PET-MAD-S 1.6 (machine-learned potential) gives ScRu₂Bi (No. 225) a mean atomic volume of 17.0 Å3/atom. PBEsol predicts that HfZr₃NbN₅ (No. 107) has a mean atomic volume of 11.5 Å3/atom. PET-OMat-S (machine-learned potential) predicts that BaPd5Ga2 (Immm) has a mean atomic volume of 19.1 Å3/atom. HSE06+D3 predicts that HfZr₂S₆ (No. 162) has a mean atomic volume of 23.1 Å3/atom. PBEsol gives AgGaTe2 (Pmn21) a mean atomic volume of 30.1 Å3/atom. Measurements on AgGaTe2 (I-42d) find a volume of 29.51 Å³/atom (diffraction). PET-MAD-S 1.6 (machine-learned potential) predicts that LiCu3TiTe4 (P-43m) has a mean atomic volume of 25.1 Å3/atom. PBEsol predicts that Rh₃Al₄ (No. 166) has a mean atomic volume of 14.5 Å3/atom. PBEsol gives VCu (No. 51) a mean atomic volume of 12.0 Å3/atom. HSE06 gives RuSn₃Pb₅ (No. 38) a mean atomic volume of 27.2 Å3/atom. HISS gives PdPt₃Si₈ (No. 12) a mean atomic volume of 15.6 Å3/atom. PBEsol predicts that ScCoC2 (P4/nmm) has a mean atomic volume of 9.8 Å3/atom. BEEF-vdW gives Nb₃Rh (No. 223) a mean atomic volume of 17.3 Å3/atom. When it is measured, the volume is 16.73 Å³/atom (diffraction). PBEsol gives LiAuC₂ (No. 187) (remark: doubtful) a mean atomic volume of 15.8 Å3/atom. GAM gives Yb₂Ni₄AsP₃ (No. 38) a mean atomic volume of 13.9 Å3/atom. PBEsol gives Zr₂TiGeO₈ (No. 44) a mean atomic volume of 11.3 Å3/atom. PBEsol gives Sc₂RuIrZn₂ (No. 6) a mean atomic volume of 15.5 Å3/atom. r2SCAN+rVV10 gives Cu₂CrS₄ (No. 111) a mean atomic volume of 19.8 Å3/atom. PBEsol predicts that YMnAu4 (P4/mmm) has a mean atomic volume of 18.2 Å3/atom. MACE-MPA-0 (machine-learned potential) predicts that Ti₆Co₅Cu (No. 71) has a mean atomic volume of 13.4 Å3/atom. PET-OMAD-S (machine-learned potential) predicts that CdZn₂STe₂ (No. 44) has a mean atomic volume of 26.8 Å3/atom. PET-OMat-S (machine-learned potential) predicts that Li₃ClI₂ (No. 44) has a mean atomic volume of 28.7 Å3/atom. WC gives Sr₄AlIn₃ (No. 6) a mean atomic volume of 34.1 Å3/atom. rev-vdW-DF2 gives Ta2MoWS3Se5 (Cm) a mean atomic volume of 20.3 Å3/atom. r2SCAN gives Ti₆Fe₂CoIr₃ (No. 107) a mean atomic volume of 14.1 Å3/atom.